DFT results

1T-NiTe2 (P-3m1) | GGA-PBEsol | V/N 21.8 Å3/atom; vs lab value: volume = 22.94 Å³/atom (diffraction)
tetragonal SnCSi₆ (P-42m), -1.5% biaxial strain in the (001) plane | GGA-PBE | lattice strain perpendicular to the (001) planes 1.290 %
8H-zinc(II) sulfide | PBEsol+D3(BJ) | calculated minimum direct band gap 2.025 eV; vs lab value: band gap = 3.83 eV (8H)
orthorhombic ordered Ga₀.₂Al₀.₈P (Imm2) | MACE-MPA-0+D3(BJ) (machine-learned potential) | Hill-averaged shear modulus G_H 43.02 GPa | Hill-averaged Young's modulus 112.6 GPa | Poisson's ratio (Hill) 0.309 | empirically predicted hardness H_V 6.496 GPa | speed of sound (longitudinal, polycrystalline) 7.537 km/s | S-wave velocity of the polycrystalline material 3.964 km/s
trigonal Ru₂PtAg (P3m1), at 8 GPa | AM05 | DOS within ~0.4 eV of E_F 0.680 states/eV per atom
FeSi-type osmium monosilicide (P2₁3) | rSCAN | calculated minimum direct band gap 0.684 eV; vs lab value: band gap = 0.34 eV (cubic)
beta-trisilicon tetranitride, +2.4% uniaxial strain along [1-100] | GGA-PBEsol | harmonic mean of the directional hole effective masses 1.004 mₑ | strain energy 5.832 meV/atom | axial stress under uniaxial loading (tensile positive) 7.470 GPa
orthorhombic Mn₃Co₂RuGe₆ (Cmmm) | PET-OMat-S (machine-learned potential) | V/N 15.0 Å3/atom
rhombohedral Au₅Sb (R32) | PET-OMat-S (machine-learned potential) | Hill-averaged shear modulus G_H 17.36 GPa | Hill-averaged Young's modulus 49.59 GPa | elastic constant C11 132.0 GPa | elastic constant C12 99.51 GPa | elastic constant C13 109.3 GPa | elastic constant C33 141.1 GPa
CsCeO2 (P4/mmm), +2% uniaxial strain along [001] | GGA-PBE | total magnetic moment per atom 0.20 μB/atom
hexagonal WN (tungsten mononitride) (P6₃mc) | CHGNet 0.3.0 (machine-learned potential) | V/N 11.9 Å3/atom; vs lab value: WN (P-6m2): volume = 10.23 Å³/atom (diffraction)
rhombohedral PbSiGe₂ (R3m), -3% biaxial strain in the (11-20) plane | PET-OMAD-S (machine-learned potential) | strain energy 13.55 meV/atom | average in-plane stress (tensile positive) -2.962 GPa
hexagonal LaNi₂Si₃ (P6/mmm) | LAK | DOS within ~0.2 eV of E_F 0.460 states/eV per atom
tetragonal Y₂ScGaN₄ (P4mm), on the lattice of Y2ScInN4 | GGA-PBEsol | lowest optical-branch frequency at the BZ center (negative for an imaginary mode) -226.0 1/cm
orthorhombic Fe₄CdB₄Pb (Cmmm) | PET-OMat-S (machine-learned potential) (remark: without LO-TO splitting) | top zone-centre optical mode 890 1/cm
rhombohedral Al₄Ga₃As₇ (R3m), +1.5% shear strain between [1-100] and [0001] | DFT-LDA | calculated minimum direct band gap 0.592 eV
rhombohedral NbMoS₄ (R3m) | PBE+D3(BJ) | E_form -1.08 eV atom⁻¹
WMoN2 (P-6m2), P-6m2 order with 6% unlike pairs | vdW-DF-cx (remark: doubtful: it includes the strain energy of another functional's geometry) | E_form -0.71 eV atom⁻¹
rutile-type tungsten(IV) oxide | GGA-PBEsol | lattice parameter a 4.967 Å | length of lattice vector c 2.676 Å | density 10.86 g/cc | mean distance to the closest neighbouring atom 1.969 Å | shortest O–neighbor distance in the first coordination shell 1.969 Å | maximum distance from O to its first-shell neighbors 2.042 Å; vs lab value: WO2 (monoclinic, P21/c): density = 10.8 g/cm³ (298 K)
tetragonal Fe₅Co₄Pt (P4/mmm) | MACE-MPA-0 (machine-learned potential) | E_form -0.06 eV atom⁻¹
zinc-blende germanium carbide | r2SCAN+rVV10 | energy relative to the P63/mmc phase -504.9 meV/atom
rhombohedral elemental antimony | PBE+SOC (remark: doubtful) | DOS within ~0.2 eV of E_F 0.084 states/eV per atom
cubic PtSi (platinum monosilicide) (F-43m) | PET-OMAD-S (machine-learned potential) | Hill-averaged shear modulus G_H 7.16 GPa | Hill-averaged Young's modulus 21.11 GPa | energy relative to the Pnma phase 414.2 meV/atom
orthorhombic TaNb₂Si₆ (C222) | GGA-PBE | lattice parameter a 4.813 Å | lattice parameter b 8.332 Å | length of lattice vector c 6.610 Å | density 6.706 g/cc | mean distance to the closest neighbouring atom 2.587 Å
NaLaHf2O6 (P4/mmm) | r²SCAN | V/N 13.5 Å3/atom
InAlO3 (P63/mmc), -0.75% biaxial strain in the (0001) plane | r²SCAN | harmonic mean of the directional hole effective masses 1.535 mₑ | strain energy 1.604 meV/atom | average in-plane stress (tensile positive) -2.720 GPa
hexagonal HfMo₂N₃ (P6₃/mmc), +1% biaxial strain in the (11-20) plane | GGA-PBE | DOS within ~0.4 eV of E_F 0.348 states/eV per atom
rhombohedral Si₂C₃ (R3m), at 1.5 GPa | r2SCAN+rVV10 | lattice parameter a 2.768 Å | mean distance to the closest neighbouring atom 1.730 Å | shortest Si–neighbor distance in the first coordination shell 1.769 Å | maximum distance from Si to its first-shell neighbors 2.363 Å
rhombohedral BaZnF₄ (barium zinc fluoride) (R-3m), at 15 GPa | PET-OMat-S (machine-learned potential) | V/N 12.7 Å3/atom; vs lab value: BaZnF4 (Cmc21) at ambient pressure: volume = 14.87 Å³/atom (200 K, diffraction)
orthorhombic Ag₂Sc₂TeSe₃ (Fmm2) | GGA-PBEsol | E_form -0.84 eV atom⁻¹
orthorhombic FeMnPdNi (Pmmm), +1% uniaxial strain along [010] | GGA-PBE | total magnetic moment per atom 1.87 μB/atom
tetragonal Pb₂ZrHfO₆ (P4mm) | GGA-PBE | density 8.791 g/cc | mean distance to the closest neighbouring atom 2.148 Å | lattice parameter a 5.878 Å | length of lattice vector c 4.265 Å | d_avg (Hf site to first-shell neighbours) 1.991 Å